First-principles data

Q: What does PBEsol give for rhombohedral PtNi in R-3m?
A: The net magnetic moment is 0.51 μB per atom.
Measurements on Ni0.5Pt0.5 (alloy, Fm-3m) find a saturation moment per atom of 0.22 μB (average moment per atom).

Task: estimate the LDA result for trigonal CrPtSe4 in P-3m1.
Answer: net magnetic moment 0.40 μB per atom

Q: What does r2SCAN give for cubic V4GaS8 in F-43m?
A: The net magnetic moment is 0.38 μB per atom.
As measured, it has a saturation moment per atom of 0.062 μB.

Q: What does PBE give for Sr2HgCrS4 in P4/mmm?
A: The net magnetic moment is 0.00 μB per atom.

Task: estimate the r2SCAN result for orthorhombic Li2FeO3 in Cmc21 (+1% (100) biaxial strain).
Answer: net magnetic moment 0.00 μB per atom

Task: estimate the PBEsol result for D022 VPd3 (+1.2% (001) biaxial strain).
Answer: net magnetic moment 0.09 μB per atom

Task: estimate the AM05 result for Co4InTl in P-6m2.
Answer: net magnetic moment 0.65 μB per atom

Task: estimate the HSE06 result for CaFeOS in Cmc21 (-1.5% biaxial strain in the (001) plane).
Answer: net magnetic moment 0.00 μB per atom

Task: estimate the r2SCAN result for Na6VO5 in Cmcm.
Answer: net magnetic moment 0.08 μB per atom

Q: What does SCAN give for tetragonal RbVO2 in P4/mmm?
A: The net magnetic moment is 0.50 μB per atom.

Q: What does r2SCAN give for rhombohedral LiNiF3 in R-3?
A: The net magnetic moment is 0.00 μB per atom.

Q: What does PBEsol give for tetragonal RbFe2Bi2 in I4/mmm (ferromagnetic (100) planes stacked antiferromagnetically)?
A: The net magnetic moment is 0.00 μB per atom.